| compound | symmetry | system | observed | method | remark | result |
|---|---|---|---|---|---|---|
| NiCoPt₅Fe₃ | Pm, #6 | - | - | WC | - | total magnetic moment per atom 1.34 Bohr magnetons per atom |
| TaHfS₃Te | P3m1, #156 | - | - | RPA@r2SCAN | - | formation enthalpy -1.20 eV atom⁻¹ |
| C₆H₄Br₂S | P2₁/c, #14 | at p = 0.5 GPa | - | r2SCAN+D3(BJ) | - | directional harmonic mean hole mass ⟨1/m_h*⟩⁻¹ 2.177 m_e |
| alpha-UH₂O₄ | - | +2% biaxial strain parallel to (100) | - | DSH | - | calculated band gap E_g 6.13 eV |
| GaIn₅As₃Sb₃ | Pmm2, #25 | - | - | TASK | - | median energy of optical transitions 3.923 eV |
| Bi₂PtCs₂ | Cmcm, #63 | - | - | r²SCAN | - | B_0 14 GPa |
| AlInScN₃ | P3m1, #156 | - | - | SevenNet-l3i5 (machine-learned potential) | - | volume 13.7 A^3/atom |
| MoZrTi₂S₈ | P2/m, #10 | -0.75% axial strain in the [100] direction | - | r2SCAN+rVV10 | - | density of electronic states g(E) within roughly 0.4 eV on either side of the Fermi level 0.287 states/eV per atom; spin polarization ratio near the Fermi energy 34.25 %; largest single-site spin moment (m_max) 1.351 μ_B |
| AlInSbAs | R3m, #160 | - | - | HSE06 | - | calculated band gap E_g 0.21 eV |
| Pt2PdSe6 | P-31m | +0.75% shear strain between [11-20] and [1-100] | - | rVV10 | - | density of electronic states g(E) within roughly 0.2 eV on either side of the Fermi level 0.283 states/eV per atom; strain energy 0.179 meV per atom; tangential stress 0.354 GPa |
| Ge₃Si₂C | Cm, #8 | at p = 3 GPa | - | GFN1-xTB (tight binding) | - | density of electronic states g(E) within roughly 0.2 eV on either side of the Fermi level 0.044 states/eV per atom |
| Al₃Ag₃Co | R3m, #160 | - | - | GGA-PBEsol | - | volume 15.2 A^3/atom |
| 4H-GaSe | - | +2.4% [1-100] uniaxial strain, lateral dimensions fixed | GaSe (P63mc): band gap 3.5 eV (film, 1 layer, 77 K, scanning tunnelling spectroscopy) | SOGGA11 | - | calculated direct gap E_g,dir 1.399 eV |
| Fe₅Cr₃ | Cmmm, #65 | -1% biaxial strain parallel to (001) | - | GGA-PBEsol | doubtful | longest center-to-vertex distance in the Cr coordination polyhedron 2.479 angstrom; ε_⊥ (normal to the (001) plane) 1.201 % |
| Ga6PAs5 | R3 | - | - | r²SCAN | - | directional harmonic mean hole mass ⟨1/m_h*⟩⁻¹ 0.167 m_e; median energy of optical transitions 4.263 eV |
| ScNbMnFe | P42/mmc | - | - | TM | doubtful: it includes the strain energy of another functional's geometry | energy difference ΔE with respect to the F-43m ordered configuration 9.516 meV per atom |